DFT results

At the rigid-ion Morse (force field) level, a (100)-oriented surface of TiSiO₄ (titanium orthosilicate) in Cmmm, No. 65 (15.7 Å thin film) shows a surface energy γ of 1.96 J m-2. At the DFT-PBEsol level, Zn substituting for Ag in AuAgSb in P4/nmm (1 in 8) shows a ΔE_sub of -0.10 eV. At the MACE-MPA-0 (machine-learned potential) level, MgCaO₄ in P2₁/c, No. 14 shows a mean atomic volume of 11.6 Å³ per atom. According to PET-OMAD-S+D3(BJ) (machine-learned potential), ordered Sb₂Se₀.₅STe₁.₅ in P1, No. 1 has an E_f of -0.18 eV/atom. At the DFT-PBEsol level, ZrTaCN(110) in P4/mmm, No. 123 (6.7 Å thin film) shows a nearest-neighbor distance averaged over all atoms of 2.181 Å, a film thickness (nucleus to nucleus) of 4.665 Å and a minimum distance between any two atoms of 2.069 Å. According to PW91, substitutional Al on the Ni site (Al_Ni) (site 2 of 3) in Ni₃Co₄VSi₄ in Pm, No. 6 (on 1 of 6 sublattice sites) (remark: doubtful: it includes the strain energy of another functional's geometry) has a ΔE_sub of 0.54 eV. At the DFT-r2SCAN level, Zn₂BeCd₂Mg₃S₈ in Cmm2, No. 35 shows a reciprocal of the direction-averaged inverse hole effective mass of 0.611 m_0 and a mixing energy relative to Mg₃Cd₂Zn₃S₈ and Mg₃Cd₂Be₃S₈ in the Cmm2 structure of -5.605 meV atom⁻¹. At the MACE-MPA-0 (machine-learned potential) level, ordered Zr₀.₅Ti₀.₅Si in P2₁/m, No. 11 shows a minimum optical phonon frequency ω_min at the Γ point (imaginary modes negative) of 132.8 1/cm. According to DFT-PBEsol, the (010) surface of MgSn2O3 in P21/m (6.0 Å film) has an ionization energy of 4.57 eV. At the DFT-PBEsol level, CdZnAl4O8 in F-43m shows a computed largest energy gap near the Fermi level of 3.197 eV and a computed energy separation between the highest filled and lowest empty states of 3.197 eV. At the DFT-PBEsol level, the (010) surface of AuAlC2N4 in C2/m (7.9 Å film) shows a CBM depth below vacuum of 3.30 eV. According to PET-MAD-S 1.6 (machine-learned potential), neutral interstitial Li (Liᵢ) in ordered W₀.₇₅Mo₀.₂₅S₁.₅Se₀.₅ in P3m1, No. 156 (pure-element reservoirs, 36-atom supercell) (remark: doubtful: it includes the strain energy of another functional's geometry) has an E_f of -1.23 eV. According to DFT-PBE, substitutional P on the N site (P_N) in Ti₂CN in R3̄m, No. 166 (on 1 of 7 sublattice sites) has a density of electronic states g(E) within roughly 0.4 eV on either side of the Fermi level of 0.322 states/eV per atom. According to DFT-PBE, In₆Sb₃PAs₂ in P3m1, No. 156 has a D_calc of 5.266 g/cm^3, a nearest-neighbor distance averaged over all atoms of 2.717 Å, an a-axis lattice constant of 4.509 Å, a unit-cell parameter c of 22.12 Å, an average distance from P to its 4 nearest neighbors of 2.671 Å and an average distance from Sb to its 4 nearest neighbors of 2.827 Å. According to PET-MAD-S 1.6+D3(BJ) (machine-learned potential), a sheet of W4S7Te in Cm (2 layers) has a cleavage energy E_cl of 0.46 J m-2. According to DFT-PBE, the (001) surface of rock-salt TaC in Fm-3m (6.7 Å film) has a density of electronic states g(E) within roughly 0.2 eV on either side of the Fermi level of 0.330 states/eV per atom. According to DFT-PBE, Pb substituting for Ga in Fe3GaO6 in R3 (1 in 4) has a ΔE_sub of 3.04 eV. According to DFT-PBEsol, substitutional S on the I site (S_I) (4-fold site) in SrLi₄Se₂I₂ in P4/mmm, No. 123 (on 1 of 8 sublattice sites) has an a-axis lattice constant of 4.644 Å, a unit-cell parameter c of 11.34 Å, an average distance from the dopant site to its 4 nearest neighbors of 3.034 Å and a change in average atomic volume of -1.777 %. According to PET-OMat-S+D3(BJ) (machine-learned potential), ordered Al₀.₄Ga₀.₆P(100) in I4̄m2, No. 119 (5.8 Å thin film) has a surface energy γ of 1.12 J m-2. According to DFT-PBEsol, AlN (aluminium nitride) in F4̄3m, No. 216 has an E_f of -1.45 eV/atom. In the lab, AlN (P63mc) shows a formation enthalpy of -318 kJ/mol (298.15 K). According to DFT-PBEsol, the (001) surface of rutile TiO2 in P42/mnm (7.4 Å film) has an ionization energy of 5.70 eV. As measured, it has an ionisation energy of 7.57 eV (single crystal, (001) face, UPS work function plus XPS valence-band edge). According to DFT-PBEsol, C49-titanium disilicide(001) (9.0 Å thin film) has a density of electronic states g(E) within roughly 0.2 eV on either side of the Fermi level of 0.367 states/eV per atom. According to DFT-r2SCAN, Sc₈Te in P6̄2m, No. 189 has an E_f of -0.33 eV/atom. According to PET-OMat-S (machine-learned potential), a neutral Si vacancy (V_Si) in A15 trimolybdenum silicide in Pm3̄n, No. 223 (supercell of 32 atoms, under silicon-rich conditions) has an E_f of 3.52 eV.